compound; space group; case; method; result; observed
monoclinic Ag3VO4 (silver vanadium oxide); C2/c, #15; -; r2SCAN+rVV10; volume 14.1 Å^3/atom; volume 14.58 Å³/atom (100 K, diffraction)
CsCl-type TiCo; -; -; r2SCAN meta-GGA; net magnetic moment μ 0.45 Bohr magnetons per atom; -
orthorhombic intermetallic YAu3; Pmmn, #59; -; r2SCAN meta-GGA; "mass per unit volume 14.23 g/cm3; energy above the convex hull of competing phases -27 meV per atom; atomization energy per atom 4.36 eV/atom; DOS(EF) 0.32 per eV per atom"; -
SmAg2Zn3; P6/mmm; (11-21) surface; r2SCAN meta-GGA; WF 3.85 eV; -
monoclinic ZnCoSi2O6; C2/c, #15; -; r2SCAN+U; "mass per unit volume 4.16 g/cm3; energy above the convex hull of competing phases 12 meV per atom"; -
Ba2FeUO6; Fm-3m; -; r2SCAN+U; "maximum local moment m_max 4.01 Bohr magnetons; saturation magnetic polarisation Js 0.48 T; energy change from FM to the most stable non-FM ordering 20 meV per magnetic atom"; -
monoclinic Zr2Se2S; C2/m, #12; -; r2SCAN meta-GGA; volume 22.2 Å^3/atom; -
BN; F-43m; -; r2SCAN meta-GGA; volume 5.9 Å^3/atom; volume 5.91 Å³/atom (diffraction)
rhombohedral Sc2SiCl2; R-3m, #166; -; r2SCAN+D4; B0 28 GPa; -
orthorhombic ordered W0.5Mo0.5; Cmmm, #65; -; r2SCAN meta-GGA; "modulus of rigidity 144 GPa; Young's modulus E 372 GPa"; -
tetragonal Cu2BeSnTe4 (copper beryllium tin telluride); I-4, #82; -; Boltzmann equation in r2SCAN+rVV10; "max/min LTC anisotropy at room temperature (DFT-r2SCAN + BTE) 1.17; r2SCAN BTE phonon thermal conductivity κph in the direction of poorest heat conduction at room temperature 8.34 W/m-K; mean relative phonon linewidth at room temperature (dispersion-corrected r2SCAN) 1.0 %; average κL at room temperature (BTE, r2SCAN) 9.31 W/m-K"; -
tetragonal Ta5Si3; -; -; r2SCAN meta-GGA; formation energy from the elements -0.66 eV/atom; formation enthalpy -334.7 kJ/mol, or -0.4336 eV/atom (tetragonal, 298 K)
TiNiSi-type LaPdSn; -; -; r2SCAN+rVV10; net magnetic moment μ 0.00 Bohr magnetons per atom; -
CaNiIn3; Pnma; -; r2SCAN meta-GGA; "300 K resistivity of 8-nm-wide square nanowires from r2SCAN, corrected for spin-orbit interaction where applicable 27.9 micro-ohm cm; τ_Drude (300 K, r2SCAN, SOC-corrected where applicable) 16.9 fs; r2SCAN Ziman electron-phonon resistivity at 77 K, SOC-corrected where applicable 4.68 micro-ohm cm; plasma frequency (r2SCAN, with any SOC correction) 3.45 eV; d ln ρe-ph/dT at room temperature (r2SCAN, SOC-corrected where applicable) 0.349 % per K; resistivity anisotropy ρ_max/ρ_min (r2SCAN, with any spin-orbit correction) 3.42"; -
Sc3As2S; Immm; -; r2SCAN+rVV10, with independent particles; "imaginary part of the film's refractive index at 365 nm 1.82; film refractive index at 365 nm 2.86"; -
rhombohedral Ba3Mo2O9 (barium molybdenum oxide); R-3c, #167; -; r2SCAN meta-GGA; ion-clamped dielectric constant (r²SCAN) 4.13; -
orthorhombic V3PN; Cmcm, #63; -; r2SCAN meta-GGA; B0 248 GPa; -
cubic Ru3Si7 (ruthenium silicide); Im-3m, #229; -; r2SCAN meta-GGA; "mass per unit volume 5.66 g/cm3; energy above the convex hull of competing phases 183 meV per atom; atomization energy per atom 5.48 eV/atom; DOS(EF) 0.34 per eV per atom"; -
Sc2TeS; R3m; -; r2SCAN meta-GGA; "luminous transmittance in daylight (10 nm film) 44 %; localised surface plasmon Q factor (−ε1/ε2) for 633 nm light 0.00; optical reflectivity at a wavelength of 633 nm 44 %; 633 nm reflectivity contrast between light polarizations 9 points; ⟨ε2^inter⟩ (λ = 800–2500 nm) 32.3; volume-normalized absorption cross-section of a small spherical particle in water, averaged over λ = 700–1350 nm 7.9 μm² per μm³"; -
βII-Li2FeSiO4; -; -; r2SCAN meta-GGA; "Λ at κ_cum/κL = 0.5 (r2SCAN phonon BTE, 300 K) 62.1 nm; four-phonon contribution to the total scattering rate of heat-carrying phonons at room temperature (BTE, r2SCAN) 5.5 %"; -
tetragonal TlCuMnS2 (thallium copper manganese sulfide); I-4m2, #119; -; r2SCAN meta-GGA; formation energy from the elements -0.68 eV/atom; -
LiGaSi2O6 clinopyroxene; C2/c, #15; -; r2SCAN+rVV10; "modulus of rigidity 72 GPa; Young's modulus E 182 GPa"; -
rhombohedral Bi2Sb2S3; R-3m, #166; (10-17) face; r2SCAN+rVV10; WF 4.30 eV; -
orthorhombic Sc4S3 (scandium sulfide); Cmmm, #65; -; r2SCAN meta-GGA; "London magnetic penetration depth of the defect-free crystal (r2SCAN plus any SOC correction) 79 nm; ξ_clean (r²SCAN, incl. spin-orbit coupling correction, if any) 2573 nm; r2SCAN λ⟨ω²⟩ with spin-orbit correction where applied 220 meV²; α²F-weighted log-average phonon energy from r2SCAN, including any correction for SOC 20.9 meV; μ₀H_c(0 K) 1 mT"; -